First-principles data

Within HSE06@PBE, the cadmium zinc tin oxide CdZnSnO4 [Imma] is found to have a calculated band gap Eg of 2.06 eV.
the (11-20) Ga3AsSb2 surface [P3m1] (4.2 Å thick film) was studied in PBEsol, where its ionization potential equals 4.99 eV.
Within PET-MAD-S 1.6+D3(BJ) (machine-learned potential), a neutral Ti vacancy in TiS3 [P21/m] (32-atom cell, Ti-rich) is found to have an E_f of 7.18 eV.
Within HSE06@PBE, the (0001) face of magnesium platinum oxide Mg2Pt3O8 [R-3m] (14.5 Å thick film) is found to have an ionization potential of 7.98 eV.
Within rVV10, a nanosheet of tin magnesium oxide SnMgO2 [Aem2] (1 monolayer) is found to have an EA of 3.37 eV.
TaWMo2Ge4Si4 [Imm2] was studied in PBE, where its average distance from Ta to its 10 nearest neighbors equals 2.707 Å.
Within HSE06@PBE, the (010) face of magnesium zinc oxide MgZn2O3 [Imm2] (19.6 Å thick film) is found to have a calculated band gap Eg of 3.17 eV. Experimentally, MgZn2O3 (alloy, P63mc) has a band gap of 3.99 eV (film, optical transmission).
Within r2SCAN, the (010) face of tungsten molybdenum silicide W2MoSi6 [Fmmm] (11.8 Å thick film) is found to have a calculated band gap Eg of 0.00 eV.
the (111) vacancy-ordered double perovskite Cs2HfCl6 surface (5.9 Å thick film) was studied in HSE06@PBE, where its EA equals 1.90 eV.
A Sn-on-Ge substitution (SnGe) in zirconium germanide Zr5Ge3 [P63/mcm] (x_Sn = 16.7%) was studied in r2SCAN, where its density of electronic states g(E) within roughly 0.4 eV on either side of the Fermi level equals 0.483 states/eV per atom.
Within vdW-DF-cx, a neutral Ta interstitial in LaYTa2O8 [P2] (24-atom cell) is found to have a net spin magnetic moment per cell of 0.996 μB and a largest on-site spin moment of 0.384 μB.
the iridium silver telluride IrAgTe4 [P21/c] was studied in PET-MAD-S 1.6 (machine-learned potential), where its K0 equals 62 GPa.